Simulation summary

HfVP (P-62m, #189) by MACE-MPA-0 (machine-learned potential) => elastic modulus C44 133.7 GPa, Hill-averaged Poisson ratio 0.260, polycrystalline longitudinal sound velocity 5.913 km/s, S-wave velocity of the polycrystalline material 3.369 km/s, Debye temperature (elastic) 452.8 K
TiSn3S3Se5 (P3m1, #156), ε_[1-100] = +1.6%, uniaxial by PET-MAD-S 1.6+D3(BJ) (machine-learned potential) => mean atomic volume 24 A^3/atom
In5NP3As (Imm2, #44), ε = -3% along [100], all other strain components zero by DFT-r2SCAN => avg. NN distance r_NN 2.438 angstrom, min. N–1NN distance 2.240 angstrom, longest N–X distance (X = first-shell neighbor) 2.271 angstrom
GaSi5 (P-3m1, #164) by DFT-PBEsol => formation energy per atom 0.4 eV atom⁻¹
Ga2Al4P3As3 (P-4m2, #115) by DFT-PBEsol => mean atomic volume 22 A^3/atom
Ba5In (P4/mmm, #123), under biaxial strain of +2.4% in the (100) plane by r²SCAN+SOC => mean atomic volume 60 A^3/atom
MoAg (P21/m) by MS-PBEl => D(E) averaged from about 0.2 eV below to about 0.2 eV above E_F 0.510 states/eV per atom
FeNbO4 (Pnc2, #30) by Hartree-Fock (remark: not the ground state) => net magnetic moment μ 0.8 μB/atom
Ca3Mg4Ag2La3 (Imm2, #44) by DFT-PBEsol => mean interatomic distance between silver and its 8 nearest neighbouring atoms 3.286 angstrom
SrMgAu2Ga2 (P-3m1, #164) by DFT-r2SCAN => mean atomic volume 21 A^3/atom
In6GaP4As3 (R3m, #160) by DFT-r2SCAN => mean atomic volume 26 A^3/atom
AlP (P4_2/mnm, #136), ε_[001] = +1.5%, uniaxial by DFT (LDA) => computed electronic band gap 1.5 eV; vs expt.: unstrained AlP (F-43m): band gap = 2.5 eV (4 K, excitonic edge of the indirect gap)
Sb2Te2S (C2/m, #12) by rVV10 => mean atomic volume 31 A^3/atom
SrCa2F6 (P-31m), +1.6% biaxial strain in the (0001) plane by DFT-PBEsol => mean atomic volume 17 A^3/atom
Sn3S5Se (P3m1, #156) by DFT (LDA) => D(E) averaged from about 0.2 eV below to about 0.2 eV above E_F 0.083 states/eV per atom
K3ScNb2O8 (P-3m1, #164) by r²SCAN+D3(BJ)-ATM => mean atomic volume 16 A^3/atom
Ta4WMoRu2 (Amm2, #38) by DFT-HSE06 => computed electronic band gap 0.0 eV
Hg6S5Se (Pmm2, #25) by PET-MAD-S 1.6 (machine-learned potential) => formation energy per atom -0.2 eV atom⁻¹
TiSnO (P3m1, #156) by rVV10 (remark: without LO-TO splitting) => highest phonon wavenumber at q = 0 (without LO–TO splitting) 448 cm^-1
Ga4P3As (P3m1), -1% biaxial strain in the (11-20) plane by DFT-PBEsol => lowest ω_opt(Γ) (< 0 if imaginary) 52.90 cm^-1
In2CF2 (P-3m1, #164) by r²SCAN+SOC => formation energy per atom -1.0 eV atom⁻¹
MgCdHgSe3 (Cm, #8) by DFT-r2SCAN => reciprocal of the direction-averaged inverse hole effective mass 0.281 m₀
Zn4SSe2Te (I-42m, #121), ε_[001] = -3%, uniaxial by PET-OMAD-S (machine-learned potential) => mean atomic volume 23 A^3/atom
SrCa2Mg6N6 (P-31m, #162) by LMBJ => reciprocal of the direction-averaged inverse hole effective mass 0.754 m₀